Computed values

Sc$_2$GeO$_5$ (Cmc2$_1$), in the Sc$_2$SiO$_5$ lattice / MACE-MPA-0 (machine-learned potential) (remark: without LO-TO splitting) / highest Γ-point phonon frequency: 841 cm^-1
V6Mo (R-3), -1.5% biaxial strain in the (0001) plane / MACE-MPA-0 (machine-learned potential) (remark: without LO-TO splitting) / highest Γ-point phonon frequency: 254 cm^-1
TiMoS$_2$Te$_2$ (P3m1) / vdW-DF-cx (remark: without LO-TO splitting) / highest Γ-point phonon frequency: 395 cm^-1
ZrNbAs (I4/mmm), (001) biaxial strain, ε = +1.6% / DFT-r2SCAN (remark: without LO-TO splitting) / highest Γ-point phonon frequency: 267 cm^-1
TiMo$_7$ (P4/mmm), (001) biaxial strain, ε = -3% / DFT-PBEsol (remark: without LO-TO splitting) / highest Γ-point phonon frequency: 325 cm^-1
CsKHfF$_6$ (P312) / PET-MAD-S 1.6 (machine-learned potential) (remark: without LO-TO splitting) / highest Γ-point phonon frequency: 568 cm^-1
Rb$_4$GaI$_5$ (I4) / DFT-PBEsol (remark: without LO-TO splitting) / highest Γ-point phonon frequency: 94 cm^-1
ordered AuGa$_{0.5}$Al$_{0.5}$Se$_2$ (I$\bar{4}$2m) / PET-OMAD-S+D3(BJ) (machine-learned potential) (remark: without LO-TO splitting) / highest Γ-point phonon frequency: 346 cm^-1
BeCu$_2$Br$_4$ (I$\bar{4}$2m) / DFT-r2SCAN (remark: without LO-TO splitting) / highest Γ-point phonon frequency: 466 cm^-1
Mo$_4$Pt$_3$Rh (Cmm2) / DFT-PBEsol (remark: without LO-TO splitting) / highest Γ-point phonon frequency: 240 cm^-1
Sr$_2$ScNbO$_6$ (Fm$\bar{3}$m) / optB88-vdW (remark: without LO-TO splitting) / highest Γ-point phonon frequency: 840 cm^-1
Al$_2$InP$_3$ (P6$_3$22), (10$\bar{1}$0) biaxial strain, ε = -1.2% / DFT-HSE06 (remark: without LO-TO splitting) / highest Γ-point phonon frequency: 377 cm^-1
ordered Ge$_{0.4}$Sn$_{0.6}$ (R3m), (0001) biaxial strain, ε = +1.5% / PET-OMAD-S (machine-learned potential) (remark: without LO-TO splitting) / highest Γ-point phonon frequency: 219 cm^-1
wurtzite boron phosphide / PET-OMAD-S (machine-learned potential) (remark: without LO-TO splitting) / highest Γ-point phonon frequency: 790 cm^-1; vs experiment: BP (zinc blende, F-43m): highest zone-centre phonon 794 cm⁻¹ (300 K, Raman scattering)
ordered In$_{0.75}$Ga$_{0.25}$Sb (Pm) / PET-MAD-S 1.6+D3(BJ) (machine-learned potential) (remark: without LO-TO splitting) / highest Γ-point phonon frequency: 203 cm^-1
GeIn2Te4 (R-3m), on the lattice of GeBi2Te4 / rVV10 (remark: without LO-TO splitting) / highest Γ-point phonon frequency: 138 cm^-1
Lu$_4$SnC$_2$Bi (P$\bar{6}$m2) / PET-OMat-S (machine-learned potential) (remark: without LO-TO splitting) / highest Γ-point phonon frequency: 473 cm^-1
AgZnScSe$_3$ (Cm), in the AgZnGaSe$_3$ lattice / DFT-r2SCAN (remark: without LO-TO splitting) / highest Γ-point phonon frequency: 323 cm^-1
Li2Ca2SbBi (P-6m2) / DFT-PBEsol (remark: without LO-TO splitting) / highest Γ-point phonon frequency: 393 cm^-1
SiC (C2/m), -3.6% uniaxial strain along [100] / DFT-PBEsol (remark: without LO-TO splitting) / highest Γ-point phonon frequency: 1040 cm^-1; vs experiment: unstrained SiC (3C (zinc blende), F-43m): highest zone-centre phonon 797.5 cm⁻¹ (292 K, FTIR reflectance)
Cu$_2$TiAs$_2$ (P$\bar{3}$m1) / DFT-HSE06 (remark: without LO-TO splitting) / highest Γ-point phonon frequency: 225 cm^-1
Ba2LaRuO6 (R-3), +1% [0001] uniaxial strain / DFT-PBEsol (remark: not the ground state; without LO-TO splitting) / highest Γ-point phonon frequency: 730 cm^-1
SC16 gallium arsenide (Pa$\bar{3}$), (111) biaxial strain, ε = +2.25% / bond-order (force field) (remark: without LO-TO splitting) / highest Γ-point phonon frequency: 310 cm^-1; vs experiment: unstrained GaAs (F-43m): highest zone-centre phonon 269 cm⁻¹ (far-infrared ellipsometry)
Sr$_2$Li$_2$HfSe$_5$ (C2/m), -1.5% biaxial strain in (001), no Poisson relaxation / DFT-PBEsol (remark: without LO-TO splitting) / highest Γ-point phonon frequency: 443 cm^-1
Sn$_3$InO (Pm$\bar{3}$m) / DFT (LDA) (remark: without LO-TO splitting) / highest Γ-point phonon frequency: 98 cm^-1
NbW3Al4 (Pm) / MACE-MPA-0 (machine-learned potential) (remark: without LO-TO splitting) / highest Γ-point phonon frequency: 291 cm^-1
Fe2Pt3 (I4/mmm) / DFT-PBEsol (remark: without LO-TO splitting) / highest Γ-point phonon frequency: 266 cm^-1
ordered GaTe$_{0.125}$Se$_{0.875}$ (P3m1), +1.5% uniaxial deformation along [11$\bar{2}$0] / r²SCAN+D3(BJ) (remark: without LO-TO splitting) / highest Γ-point phonon frequency: 305 cm^-1
Al2At3 (I41/amd) / DFT (LDA) (remark: without LO-TO splitting) / highest Γ-point phonon frequency: 147 cm^-1
Cs2Al2As2S (C2/m), at 6 GPa / PET-OMat-S (machine-learned potential) (remark: without LO-TO splitting) / highest Γ-point phonon frequency: 467 cm^-1
Li$_2$NaInCl$_6$ (R3), (10$\bar{1}$0) biaxial strain, ε = -2.4% / PET-OMat-S (machine-learned potential) (remark: without LO-TO splitting) / highest Γ-point phonon frequency: 278 cm^-1
In$_6$N$_3$PAs$_2$ (P31m), at 6 GPa / DFT-PBEsol (remark: without LO-TO splitting) / highest Γ-point phonon frequency: 522 cm^-1